Crystal; Space group; Case; Method; Remark; Result; experiment
β-NaFeO2-type LiInS2; -; -; MS2; -; "unit-cell edge length a 6.915 Å; b 8.058 Å; lattice parameter c 6.511 Å"; a = 6.874, b = 8.033, c = 6.462 Å (orthorhombic wurtzite-type (beta-NaFeO2 type), Pna21 setting, X-ray diffraction, on the paper's own axes)
spinel MnFe2O4; No. 227; geometry optimized at the r²SCAN+U level; LC-ωPBE; -; calculated min. direct gap 6.54 eV; -
LuSi; No. 63; -; r2SCAN+rVV10; -; formation energy from the elements -0.88 eV atom⁻¹; -
α-AgGaO2; R-3m; -; rev-vdW-DF2; -; bulk modulus K 145 GPa; bulk modulus 169 GPa (3-layer polytype, powder, synchrotron XRD to 9.7 GPa)
2H-MoSe2; No. 194; -; PBE; -; lattice parameter c 15.133 Å; a = 3.29, c = 12.89 Å (2H)
α-Co; No. 194; -; LDA; -; "aggregate shear modulus 134 GPa; Young's modulus (isotropic average) 345 GPa; isotropic Poisson ratio ν 0.291; elastic stiffness c11 464 GPa; elastic stiffness c12 211 GPa; elastic stiffness c13 152 GPa"; shear modulus 75.8 GPa (hcp), Young's modulus 210 GPa (α (hcp)), Poisson's ratio 0.32 (α (hexagonal)), C11 307 GPa (hcp, 298 K), C12 165 GPa (single crystal, 300 K), C13 103 GPa (single crystal, 298 K)
AuCu3-type UAl3; -; -; AM05; -; atomic volume 18.6 Å^3/atom; volume 19.23 Å³/atom (diffraction)
full-Heusler Fe2MnSi; -; -; AM05; -; "spin moment at the Fe site 0.47 μB; spin moment at the Mn site 2.40 μB"; ordered moment 2.3 μB (L2_1 full Heusler, for Mn, neutron diffraction)
alpha-Sr3(PO4)2; -; -; PBE0; -; bulk modulus K 90 GPa; bulk modulus 89.5 GPa (powder, room-temperature synchrotron XRD in multianvil press to 20 GPa)
Bi2Ge3O9; P63/m; -; LAK; -; bulk modulus K 50 GPa; -
KI; Fm-3m; -; PBE+D3; without LO-TO splitting; highest optical phonon frequency at Γ 105 cm-1; KI (Fm-3m): highest zone-centre phonon 101 cm⁻¹ (film, far-infrared transmission)
grossular (Ca3Al2Si3O12); -; -; r2SCAN0; -; bulk modulus K 180 GPa; bulk modulus 167.4 GPa (single crystal, single-crystal X-ray diffraction to 7.5 GPa)